Computed values

[HSE06@PBE] MoSTe (R3m): theoretical direct band gap = 2.088 eV
[HSE06@PBE] ilmenite-type MgSnO3 (R-3), (0001) surface, 19.0 Å film: theoretical direct band gap = 4.403 eV
[optB88-vdW] wurtzite Si0.5Ge0.5, (10-10) facet, d_slab = 16.9 Å, hydrogen termination: theoretical direct band gap = 0.815 eV
[PBE+D3(BJ)] zincblende aluminum nitride, (110) facet, 7.8 Å thick layer: theoretical direct band gap = 2.655 eV; vs expt.: AlN (F-43m): smallest direct gap = 5.93 eV (film, spectroscopic ellipsometry)
[PBE+D3(BJ)] TiSnS4 (#8), 2D slab, 1 ML (remark: doubtful: the gap is so narrow that the bands may be crossed or inverted): theoretical direct band gap = 0.723 eV
[DFT-LDA] Ge2TeSe (Pmc21): theoretical direct band gap = 0.405 eV
[DFT (PBE)] ordered Sn0.5Ge0.5 (#216), (110) facet, d_slab = 8.8 Å, hydrogen termination: theoretical direct band gap = 0.578 eV
[HSE06@PBE] SnPtS2Se2 (#10), 2D slab, 2-layer slab: theoretical direct band gap = 1.530 eV
[PBE+D4] LiAgF2 (P63/mmc): theoretical direct band gap = 2.170 eV
[AM05] rutile titanium dioxide (#136): theoretical direct band gap = 1.759 eV; vs expt.: smallest direct gap = 3.2 eV (rutile)
[DFT (PBEsol)] SnGeSeTe (#99), (110) facet, 8.9 Å thick layer: theoretical direct band gap = 0.446 eV
[r2SCAN meta-GGA] BiScSe2Te (#160), 2D slab, 1 ML: theoretical direct band gap = 1.013 eV
[PBE0] NbMoReS6 (#8), 2D slab, 2-layer slab: theoretical direct band gap = 2.364 eV
[DFT (PBEsol)] antifluorite lithium selenide: theoretical direct band gap = 3.297 eV
[HSE06@PBE] GaAl3PAs3 (#8), (010) facet, 8.0 Å thick layer: theoretical direct band gap = 2.209 eV
[HSE06@PBE] CaMg2Bi2 (#164), (0001) facet, 15.2 Å thick layer: theoretical direct band gap = 1.240 eV